DFT results

Formula  Symmetry  Case  Method  Remark  Result  measured
orthorhombic HfCuTlSe3  Cmcm  -  DFT-PBEsol  without LO-TO splitting  top optical phonon 213 cm-1  -
NbV2C2  R-3m  -  DFT-PBEsol  -  bulk modulus 247 GPa  -
A15 trichromium silicide  -  (110) biaxial strain, ε = -3.6%  v2-sregTM  -  density of states within about 0.2 eV of the Fermi level 0.643 states/eV per atom  -
PbSc2GeO6  R3  -  DFT (r2SCAN)  without LO-TO splitting  top optical phonon 688 cm-1  -
cubic TiGe  P213  -  DFT-PBEsol  -  density of states within about 0.2 eV of the Fermi level 0.972 states/eV per atom  -
tetragonal PdTa  P4/nmm  (001) biaxial strain, ε = +1.5%  DFT-PBEsol  without LO-TO splitting  top optical phonon 189 cm-1  -
tetragonal Ga2RhRu  P4/mmm  -  DFT (r2SCAN)  -  elastic Debye temperature 435.8 K  -
alpha-YSF  P4/nmm  -  rev-vdW-DF2  -  volume 16.1 Å³/atom  YSF (P63/mmc): volume = 19.75 Å³/atom (diffraction)
monoclinic GaSc5N6  P2/m  -  MACE-MPA-0 (machine-learned potential)  -  volume 11.2 Å³/atom  -
orthorhombic VMoHfN3  Imm2  -  TM  -  energy of formation -1.05 eV/atom  -
trigonal Zn2HgMgSe4  P3m1  -  DFT (r2SCAN)  -  mean electron mass 0.11 m_e  -
tetragonal HfNi2Ge2  I4/mmm  -  DFT-PBEsol  -  energy of formation -0.54 eV/atom  -
InGa4Sb5  Imm2  -  DFT (r2SCAN)  -  calculated band gap 0.23 eV  -
Ba2GaNbO6  Fm-3m  -3% biaxial strain in the (111) plane  optB88-vdW  -  energy relative to the unstrained cell 28.03 meV/atom; mean in-plane stress, positive in tension -11.40 GPa  -
tetragonal In2Ni3W  P4/mmm  -  PET-OMat-S (machine-learned potential)  -  volume 14.7 Å³/atom  -
AuIrO2  P63/mmc  on the lattice of AuAlO2  LAK  -  calculated smallest direct gap 1.526 eV  -